RPBE predicts that CuInF2Cl2 (P4mm) has a DOS near E_F (about ±0.2 eV) of 0.227 states/eV per atom. r2SCAN gives LuGe2 (Cmmm) (+2% biaxial strain in the (100) plane) a DOS near E_F (about ±0.2 eV) of 0.392 states/eV per atom, an elastic strain energy of 7.245 meV/atom and an average in-plane stress (σ_xx + σ_yy)/2 (tensile > 0) of 2.604 GPa. LDA gives AlV (P4/mmm) a DOS near E_F (about ±0.2 eV) of 0.710 states/eV per atom and a mean Fermi speed of 3.637 10⁵ m/s. rev-vdW-DF2 predicts that WPtSe4 (P-3m1) (remark: doubtful) has a DOS near E_F (about ±0.2 eV) of 0.200 states/eV per atom. PBE gives WC-type molybdenum mononitride a DOS near E_F (about ±0.2 eV) of 0.560 states/eV per atom and a mean Fermi speed of 6.115 10⁵ m/s. vdW-DF-C09 gives Cu3Se2 (Cmm2) (-3.6% biaxial strain in the (001) plane) a DOS near E_F (about ±0.2 eV) of 0.743 states/eV per atom and an average in-plane stress (σ_xx + σ_yy)/2 (tensile > 0) of -1.795 GPa. PBE gives VTaSe4 (Cmmm) a DOS near E_F (about ±0.2 eV) of 0.692 states/eV per atom, a spin polarization ratio near the Fermi energy of 74.14 % and a largest single-site spin moment (m_max) of 1.595 μ_B. PBE+D4 predicts that Ga3AsSb2 (P3m1) (remark: doubtful) has a DOS near E_F (about ±0.2 eV) of 0.031 states/eV per atom. LDA predicts that hcp rhodium metal has a DOS near E_F (about ±0.2 eV) of 1.533 states/eV per atom. revPBE gives Hg2AsCl (R3m) a DOS near E_F (about ±0.2 eV) of 0.163 states/eV per atom. r2SCAN gives TiTaAl6 (P4/mmm) (+1% biaxial strain in the (001) plane, other dimensions held) a DOS near E_F (about ±0.2 eV) of 0.274 states/eV per atom. PBE gives a two-dimensional (2D) nanosheet of VPtS2Se2 a DOS near E_F (about ±0.2 eV) of 0.368 states/eV per atom, a spin polarization ratio near the Fermi energy of 82.71 % and a largest single-site spin moment (m_max) of 1.153 μ_B. PBE+D3(BJ) predicts that Ga2B2N3P (P3m1) has a DOS near E_F (about ±0.2 eV) of 0.226 states/eV per atom. r2SCAN gives bcc cobalt a DOS near E_F (about ±0.2 eV) of 0.948 states/eV per atom, a mean Fermi speed of 4.946 10⁵ m/s, a spin polarization ratio near the Fermi energy of -72.35 % and a largest single-site spin moment (m_max) of 1.951 μ_B. Experiment gives Co (Im-3m) an ordered moment of 1.7 μB (film, for Co). WC gives MgPt (P213) a DOS near E_F (about ±0.2 eV) of 0.408 states/eV per atom. PBEsol predicts that TaNbW2C2N2 (Pmm2) (+4.5% biaxial strain in the (001) plane, other dimensions held) has a DOS near E_F (about ±0.2 eV) of 0.092 states/eV per atom, an elastic strain energy of 112.6 meV/atom and an average in-plane stress (σ_xx + σ_yy)/2 (tensile > 0) of 34.75 GPa. PBEsol gives In4BAsSb4 (R-3m) a DOS near E_F (about ±0.2 eV) of 0.507 states/eV per atom. r2SCAN gives TaNb2N3 (Cm) (-1.6% biaxial strain in the (001) plane) a DOS near E_F (about ±0.2 eV) of 0.056 states/eV per atom, an elastic strain energy of 13.31 meV/atom and an average in-plane stress (σ_xx + σ_yy)/2 (tensile > 0) of -12.34 GPa. PBE gives GeScGaTe4 (I-4m2) (on the lattice of GeScSbTe4) a DOS near E_F (about ±0.2 eV) of 0.639 states/eV per atom. PBEsol predicts that TiIrO3 (R3c) has a DOS near E_F (about ±0.2 eV) of 0.644 states/eV per atom, a spin polarization ratio near the Fermi energy of 60.71 % and a largest single-site spin moment (m_max) of 0.605 μ_B. PBEsol predicts that Ni3In2Sb2 (C2/m) has a DOS near E_F (about ±0.2 eV) of 0.420 states/eV per atom. PBE predicts that NiPdGeSi (Pm) (-2% biaxial strain in the (100) plane) has a DOS near E_F (about ±0.2 eV) of 0.264 states/eV per atom. r²SCAN+rVV10 predicts that WZrS3Se (P3m1) has a DOS near E_F (about ±0.2 eV) of 0.267 states/eV per atom. PBE predicts that Pt3NiTe4 (R3m) has a DOS near E_F (about ±0.2 eV) of 0.493 states/eV per atom. RPBE predicts that FeCoPt (Imm2) has a DOS near E_F (about ±0.2 eV) of 1.060 states/eV per atom, a mean Fermi speed of 2.854 10⁵ m/s, a spin polarization ratio near the Fermi energy of -68.27 % and a largest single-site spin moment (m_max) of 2.791 μ_B. LDA gives NbMo3C2N2 (P3m1) (-0.8% uniaxial strain along [11-20]) a DOS near E_F (about ±0.2 eV) of 0.325 states/eV per atom. PBEsol gives Pd (I4/mmm) a DOS near E_F (about ±0.2 eV) of 1.499 states/eV per atom, a mean Fermi speed of 4.239 10⁵ m/s and an energy relative to hcp of 13.58 meV/atom. PBE predicts that LiZrPt2 (Fm-3m) has a DOS near E_F (about ±0.2 eV) of 0.475 states/eV per atom and a mean Fermi speed of 7.492 10⁵ m/s. PBE gives VFeCoGe (F-43m) a DOS near E_F (about ±0.2 eV) of 0.501 states/eV per atom, a mean Fermi speed of 1.934 10⁵ m/s, a spin polarization ratio near the Fermi energy of 83.23 % and a largest single-site spin moment (m_max) of 1.079 μ_B. r2SCAN predicts that HgSbSe2 (P3m1) has a DOS near E_F (about ±0.2 eV) of 0.615 states/eV per atom and a mean Fermi speed of 2.606 10⁵ m/s. LDA (VWN) gives Ba2RuNbO6 (P4/mmm) (+1.5% biaxial strain in the (110) plane) a DOS near E_F (about ±0.2 eV) of 0.456 states/eV per atom, a spin polarization ratio near the Fermi energy of -1.56 % and a largest single-site spin moment (m_max) of 0.208 μ_B. PBE predicts that HfTi (Cmmm) has a DOS near E_F (about ±0.2 eV) of 1.942 states/eV per atom.